Simulation summary

DFT-PBEsol predicts that L12 Pd₃Ti has an atomic volume of 14.5 Å³/atom. When it is measured, the volume is 13.94 Å³/atom (diffraction).
DFT (LDA) predicts that L12 In₃Y has an atomic volume of 22.9 Å³/atom. Experimentally, it has a volume of 24.33 Å³/atom (diffraction).
GFN1-xTB (tight binding) gives HfTi5N6 (C2/m) (+1.6% uniaxial strain along [100]) an atomic volume of 9.3 Å³/atom.
PET-OMAD-S (machine-learned potential) predicts that Ti2ZrMoSi4 (Pm) (-3% uniaxial strain along [001]) has an atomic volume of 14.8 Å³/atom.
DFT-PBE gives Al₃ScN₄ (Pm3̄m, cubic) an atomic volume of 9.4 Å³/atom.
DFT-PBEsol gives CsGeI₂Br (Pmmm, orthorhombic) ((001) plane strained biaxially by +1.6%) an atomic volume of 38.5 Å³/atom.
DFT-PBEsol gives Al3As2Sb (Cm) (+2% biaxial strain in the (001) plane) an atomic volume of 25.5 Å³/atom.
DFT (LDA) gives GeSiS₂Se₂ (C2, monoclinic) (-0.5% [001] uniaxial strain) an atomic volume of 23.1 Å³/atom.
GFN1-xTB (tight binding) predicts that silicon carbide (P6₃mc, hexagonal) (relaxed from P63mc polymorph 1) has an atomic volume of 11.3 Å³/atom. Experimentally, SiC (R3m) has a volume of 10.36 Å³/atom (diffraction).
DFT-PBE predicts that LaRbSi₄ (Pmmm, orthorhombic) has an atomic volume of 27.6 Å³/atom.
PET-MAD-S 1.6 (machine-learned potential) predicts that Hf₂InKO₆ (P4/mmm, tetragonal) has an atomic volume of 13.6 Å³/atom.
DFT-PBE predicts that La3TiO6 (P3m1) has an atomic volume of 15.0 Å³/atom.
PET-OMat-S (machine-learned potential) predicts that Nb₃Ta₃Si₄ (Amm2, orthorhombic) ((001) plane strained biaxially by -1.6%) has an atomic volume of 15.7 Å³/atom.
DFT (LDA) gives Mn₉PtFe₂ (P4/mmm, tetragonal) an atomic volume of 10.4 Å³/atom.
r2SCAN+D3(BJ) predicts that TaOCl3 (P42/mnm) (at 1.5 GPa) has an atomic volume of 21.2 Å³/atom.
DFT (LDA) gives AlB₆N₆P (Fmm2, orthorhombic) an atomic volume of 10.1 Å³/atom.
DFT-PBEsol gives WTeMoO₉ (P3m1, trigonal) an atomic volume of 13.5 Å³/atom.
rigid-ion Morse (force field) gives monoclinic zirconia (P2₁/c, monoclinic) ((001) plane strained biaxially by +1.5%) an atomic volume of 12.0 Å³/atom. In experiments on unstrained ZrO2 (P21/c), the volume is 11.74 Å³/atom (diffraction).
DFT-PBE gives PbGe5 (C2/m) (+3% uniaxial strain along [100]) an atomic volume of 27.1 Å³/atom.
PBEsol+D3 gives Ga2Al2P3As (Amm2) (-2.4% uniaxial strain along [010]) an atomic volume of 20.6 Å³/atom.
DFT (LDA) predicts that B1 cesium bromide (at a pressure of 3 GPa) has an atomic volume of 38.8 Å³/atom.
DFT-PBE predicts that SnSi7 (R3m) (+2% biaxial strain in the (0001) plane) has an atomic volume of 22.8 Å³/atom.
DFT (LDA) gives TlSe-type TlInS2 (I4/mcm) an atomic volume of 23.7 Å³/atom. Measurements on TlInS2 (P63/mmc) find a volume of 23.43 Å³/atom (diffraction).
GFN1-xTB (tight binding) gives MoWS₂Se₂ (P3m1, trigonal) ((0001) plane strained biaxially by +0.75%) an atomic volume of 18.5 Å³/atom.
MACE-MPA-0 (machine-learned potential) predicts that AlGa₂ScN₄ (P4mm, tetragonal) has an atomic volume of 10.0 Å³/atom.
GFN1-xTB (tight binding) predicts that AlB₃N₄ (Imm2, orthorhombic) (at a pressure of 2 GPa) has an atomic volume of 10.2 Å³/atom.
DFT-PBE predicts that HgMn₂S₃ (Imm2, orthorhombic) (FM state) has an atomic volume of 23.6 Å³/atom.
DFT-PBEsol predicts that Ca4HfN4 (P-1) has an atomic volume of 16.5 Å³/atom.
DFT-r2SCAN predicts that BiCuBr₄ (R3̄m, rhombohedral) has an atomic volume of 28.7 Å³/atom.
PET-MAD-S 1.6 (machine-learned potential) predicts that LuIn2Al (P4/mmm) has an atomic volume of 21.6 Å³/atom.
CHGNet 0.3.0+D3(BJ) (machine-learned potential) predicts that GaAl2N3 (Immm) has an atomic volume of 8.7 Å³/atom.
DFT-PBE gives NbMoN₂ (P6̄m2, hexagonal) (-0.8% [0001] uniaxial strain) an atomic volume of 10.4 Å³/atom.